Simulation summary

GGA-PBEsol run on MnFeAlAs (P21), +2% uniaxial strain along [100] finished: a-axis lattice constant = 4.717 Å, lattice constant b = 4.624 Å, c = 4.652 Å, mass per unit volume = 6.969 g/cm3, average nearest-neighbor distance ⟨dNN⟩ = 2.353 Å, smallest first-neighbour distance of manganese = 2.361 Å
GFN1-xTB (tight binding) run on AlGa2As3 (Imm2, orthorhombic), -1% (001) biaxial strain (remark: without LO-TO splitting) finished: ω_max(Γ) = 332 cm⁻¹
GGA-PBE run on HfMnO3 (R-3, rhombohedral) finished: formation enthalpy = -2.64 eV per atom
rigid-ion Morse (force field) run on Al2Zn2O5 (P63/mmc, hexagonal), -1% (10-10) biaxial strain finished: mean atomic volume = 10.0 Å3/atom
GGA-PBE run on gold (Au) finished: DOS within ~0.2 eV of EF = 0.281 states/eV per atom, mean Fermi speed = 13.51 10⁵ m/s, isotropic shear modulus μ (Hill approximation) = 20.62 GPa, Young's modulus (Voigt–Reuss–Hill average) = 59.07 GPa, elastic stiffness c11 = 162.2 GPa, elastic stiffness c12 = 137.9 GPa [measured: shear modulus = 28 GPa (fcc, 293 K), Young's modulus = 78 GPa (isotropic), C11 = 192.44 GPa (single crystal, 296.5 K), C12 = 157 GPa (fcc, single crystal, 298 K)]
PET-MAD-S 1.6 (machine-learned potential) run on Cu2In2SeS3 (C2) (remark: without LO-TO splitting) finished: ω_max(Γ) = 308 cm⁻¹
GGA-PBEsol run on Au2AgN (P4/mmm, tetragonal), +0.5% (001) biaxial strain (remark: doubtful) finished: a-axis lattice constant = 4.207 Å, smallest first-neighbour distance of nitrogen = 2.104 Å
GGA-PBEsol run on nickel selenide (NiSe) (F-43m, cubic) finished: mass per unit volume = 6.314 g/cm3, average nearest-neighbor distance ⟨dNN⟩ = 2.274 Å, a-axis lattice constant = 5.251 Å, average Ni-site bond length (4 nearest neighbors) = 2.274 Å [measured: NiSe (γ, millerite type, R3m): density = 7.114 g/cm³ (powder, X-ray)]
GGA-PBEsol run on Al3PAs2 (P3m1, trigonal) finished: formation enthalpy = -0.47 eV per atom
GGA-PBE run on NbSi3C4 (P3m1, trigonal) finished: mean atomic volume = 11.5 Å3/atom
rev-vdW-DF2 run on Mo3VTe8 (P-6m2), +3% biaxial strain in the (0001) plane, other dimensions held finished: largest single-site spin moment (m_max) = 0.922 μ_B, strain-induced change in total energy = 19.53 meV per atom, ⟨σ∥⟩ (tension positive) = 3.948 GPa
GGA-PBE run on Cd2Mg2Se3Te (Cm, monoclinic), biaxially strained by +2.4% in the (001) plane, cell otherwise fixed finished: strain-induced change in total energy = 9.478 meV per atom, ⟨σ∥⟩ (tension positive) = 2.053 GPa
GGA-PBEsol run on Ga2In2PAs2Sb (Pmm2, orthorhombic), uniaxial [001] strain of +1.6%, laterally clamped finished: average nearest-neighbor distance ⟨dNN⟩ = 2.516 Å, smallest first-neighbour distance of arsenic = 2.502 Å, maximum first-shell bond length around arsenic = 2.637 Å
r²SCAN run on antiperovskite Ca3PbO (Pm-3m), -1% uniaxial strain along [110] finished: strain-induced change in total energy = 0.970 meV per atom, σ (uniaxial, tension positive) = -1.235 GPa
Stillinger-Weber (force field) run on ordered W0.5Mo0.5Te2, 2D sheet, in-plane εxx = εyy = +1% finished: strain-induced change in total energy = 2.316 meV per atom, average in-plane stress (tensile positive) = 0.998 N/m
rigid-ion Morse (force field) run on hexagonal Gd2O3 (P-3m1), -1.5% uniaxial strain along [1-100] finished: mean atomic volume = 14.9 Å3/atom [measured: unstrained Gd2O3 (Ia-3): volume = 15.80 Å³/atom (293 K, diffraction)]